| Formula | Space group | Case | measured | Theory | Remark | Result |
|---|---|---|---|---|---|---|
| Co3MoGe4 | R3 | - | - | GGA-PBE | - | density of electronic states g(E) within roughly 0.2 eV on either side of the Fermi level 0.760 states/eV per atom; spin polarization around the Fermi energy -14.49 %; maximum local spin moment 0.536 μ_B |
| CdZnSeTe | Pmm2 | -2.4% biaxial strain in the (100) plane | - | GGA-PBE | - | strain energy per atom 9.101 meV atom⁻¹; direction-averaged in-plane stress σ_ip (positive for tension) -1.964 GPa |
| cubic strontium titanate | Pm-3m | - | volume 11.91 Å³/atom (diffraction) | LDA | - | volume per atom 11.5 A^3/atom |
| Sc2YInO6 | R3 | - | - | r²SCAN | - | computed VBM–CBM gap 4.30 eV |
| SnCuP2 | I-42d | - | - | MACE-MPA-0 (machine-learned potential) | - | volume per atom 21.8 A^3/atom |
| VScAs2 | R-3m | (0001)-plane biaxial strain: +1.6% | - | revPBE | - | computed VBM–CBM gap 0.00 eV |
| Al2CoTi | P4/mmm | - | - | PET-OMat-S (machine-learned potential) | - | shear modulus (VRH average) 63.62 GPa; Young's modulus (Voigt–Reuss–Hill average) 163.9 GPa; elastic constant C11 166.3 GPa; elastic constant C12 116.0 GPa; elastic constant C13 97.62 GPa; elastic constant C33 206.4 GPa |
| AlGaInSb3 | P3m1 | - | - | r2SCAN+D3(BJ) | - | bulk elastic modulus 51 GPa |
| cubic PbZrO3 | Pm-3m | - | - | LDA | doubtful: it includes the strain energy of another functional's geometry | formation energy -2.71 eV per atom |
| ordered BaHf0.5Ti0.5Se3 | P-3m1 | - | - | SevenNet-l3i5 (machine-learned potential) | - | wavenumber of the lowest-lying optical phonon at the Brillouin zone centre (negative if imaginary) -44.72 cm^-1 |
| Cr6ScGe6 | P6/mmm | - | - | GGA-PBE | - | volume per atom 14.1 A^3/atom |
| ordered Cd0.5Zn0.5GeO3 | R3 | - | - | MACE-MPA-0 (machine-learned potential) | - | wavenumber of the lowest-lying optical phonon at the Brillouin zone centre (negative if imaginary) 85.40 cm^-1 |
| Ru7Ir3 | P-6m2 | - | - | LDA | - | density of electronic states g(E) within roughly 0.2 eV on either side of the Fermi level 0.820 states/eV per atom |
| MgAgAs-type NiLuSb | - | - | volume 20.04 Å³/atom (diffraction) | r²SCAN | - | volume per atom 20.2 A^3/atom |
| AlYS3 | P63/mmc | P = 2.5 GPa | - | r²SCAN | - | enthalpy with the Pm-3m phase taken as zero -389.7 meV atom⁻¹ |
| NbVO4 | I41md | NM calculation | - | GGA-PBE | - | density of electronic states g(E) within roughly 0.4 eV on either side of the Fermi level 0.655 states/eV per atom |